First-principles data

Cs3KAg2P2 in Pm
functional: SOGGA11
effective mass of electrons: 0.46 mₑ

Mo4S3SeTe4 in P3m1, +0.8% biaxial strain in the (0001) plane
functional: hybrid DFT (HSE06)
calculated band gap: 0.00 eV

ordered Al0.75Ga0.25N in Amm2, orthorhombic
functional: DFT (PBEsol)
highest Γ-point phonon frequency of the simulation cell: 783.5 1/cm
formation energy referenced to the P42/mnm phases of GaN and AlN: 5.584 meV/atom

InSnF5 in Immm, orthorhombic, +0.75% (001) biaxial strain
functional: DFT (r2SCAN)
distance from F to its farthest first-shell neighbor: 2.076 Å
strain perpendicular to the (001) plane: -0.193 %

RbScHgBr6 in P312
functional: DFT (r2SCAN)
average volume per atom: 36.9 Å^3/atom

Ga3AlNAs3 in Pmm2, on the lattice of Ga3AlNP3
functional: DFT (r2SCAN)
calculated band gap: 0.66 eV

boron phosphide (BP) in Fmm2, orthorhombic
functional: DFT (LDA)
average volume per atom: 16.1 Å^3/atom
experiment: BP (F-43m): volume 11.77 Å³/atom (diffraction)

CaGe2AsP in P2/m, monoclinic
functional: optB88-vdW
remark: doubtful: it includes the strain energy of another functional's geometry
E_form: -0.49 eV per atom

Bi2N in I41/amd, tetragonal
functional: DFT (r2SCAN)
ρ: 11.16 g/cm^3
average nearest-neighbor distance ⟨dNN⟩: 2.519 Å
unit cell dimension a: 5.142 Å
lattice constant c: 9.723 Å
average of the 3 shortest interatomic distances from the Bi site: 2.555 Å

ordered Sr0.5Ca0.5HfN2 in P4mm, tetragonal, -0.8% (001) biaxial strain
functional: DFT (PBEsol)
average volume per atom: 15.8 Å^3/atom

Ag2In3 in P-3m1
functional: vdW-DF2
density of states within about 0.2 eV of the Fermi energy: 0.497 states/eV per atom

ScCdNi4 in F-43m, cubic
functional: optB88-vdW
density of states within about 0.2 eV of the Fermi energy: 0.667 states/eV per atom

YSc2GaN4 in Pmm2, orthorhombic
functional: DFT (PBEsol)
wavenumber of the lowest-lying optical phonon at the Brillouin zone centre (negative if imaginary): 114.1 1/cm
mean electronic dielectric constant ε∞: 6.741
static refractive index n(0) averaged over directions: 2.596

Pr2CuNi3B4 in C222, orthorhombic
functional: r2SCAN+SOC
density of states within about 0.2 eV of the Fermi energy: 0.729 states/eV per atom
largest on-site spin moment: 1.943 Bohr magnetons
maximum absolute local orbital moment: 0.434 Bohr magnetons

CaSnO3 in Cmcm
functional: hybrid DFT (HSE06)
unit cell dimension a: 3.120 Å
unit-cell parameter b: 10.37 Å
lattice constant c: 7.525 Å
ρ: 5.643 g/cm^3
average nearest-neighbor distance ⟨dNN⟩: 2.120 Å
mean bond length at the Ca site for 8-fold coordination: 2.483 Å
experiment: CaSnO3 (perovskite type, Pnma): density 5.572 g/cm³ (X-ray cell volume)

CsLi2BiBr6 in R-3, rhombohedral
functional: DFT (r2SCAN)
static εr: 9.4

RuSn in P63/mmc, hexagonal
functional: hybrid DFT (HSE06)
density of states within about 0.2 eV of the Fermi energy: 0.481 states/eV per atom
average Fermi velocity: 6.786 10⁵ m/s

Ca3Ag2Ga in Cmmm, orthorhombic
functional: WC
calculated band gap: 0.00 eV

Cr5Pb in Cmmm
functional: DFT (r2SCAN)
remark: doubtful: it relaxed to a cell whose proportions differ from the given one's by over 8%
average volume per atom: 16.3 Å^3/atom

PdB in Cmcm
functional: DFT (r2SCAN)
remark: without LO-TO splitting
top zone-centre optical mode: 907 1/cm

VFeCoSn in F-43m, cubic
functional: SevenNet-l3i5 (machine-learned potential)
wavenumber of the lowest-lying optical phonon at the Brillouin zone centre (negative if imaginary): 83.23 1/cm

Hf3V3C5N in P4/mmm, tetragonal
functional: hybrid DFT (HSE06)
remark: doubtful
average volume per atom: 10.8 Å^3/atom

CuAgAl2C2O2Cl8 in P1, triclinic, -1.5% uniaxial strain parallel to [010]
functional: rev-vdW-DF2
calculated band gap: 3.59 eV

GdPt5Al2 in I4/mmm, tetragonal
functional: PET-OMat-S (machine-learned potential)
remark: without LO-TO splitting
top zone-centre optical mode: 337 1/cm

Cs3K2AuSb2 in R-3m, rhombohedral
functional: DFT (PBEsol)
remark: doubtful
hole effective mass (harmonic mean over directions): 0.928 mₑ

VMo5Ge2 in P-4m2
functional: DFT (PBEsol)
E_form: -0.27 eV per atom

Cd2Hg3S3Se2 in Imm2, +1.2% biaxial strain in the (001) plane
functional: HSE12s
calculated band gap: 0.83 eV

barium hexafluoroplumbate (BaPbF6) in R-3m, rhombohedral
functional: HLE16
calculated band gap: 3.61 eV

NiCuAl2 in P4/mmm, tetragonal
functional: EAM (force field)
wavenumber of the lowest-lying optical phonon at the Brillouin zone centre (negative if imaginary): -40.92 1/cm

yttrium oxide (Y2O3) in Pbcn, orthorhombic, external pressure of 20 GPa
functional: DFT (r2SCAN)
wavenumber of the lowest-lying optical phonon at the Brillouin zone centre (negative if imaginary): 82.94 1/cm
mean electronic dielectric constant ε∞: 4.062
static refractive index n(0) averaged over directions: 2.015
experiment: Y2O3 (Ia-3) at ambient pressure: electronic permittivity 3.7 (from n squared), refractive index 1.86 (at 4000 nm)

YInSe2 in R-3m, rhombohedral
functional: DFT (PBEsol)
hole effective mass (harmonic mean over directions): 0.187 mₑ
Voigt–Reuss–Hill shear modulus: 25.36 GPa
Hill Young's modulus EH: 63.46 GPa
elastic tensor component C11: 74.23 GPa
elastic tensor component C12: 19.91 GPa

scheelite-type BaWO4 in I41/a
functional: rMS-RPBEl
calculated minimum direct energy gap: 4.933 eV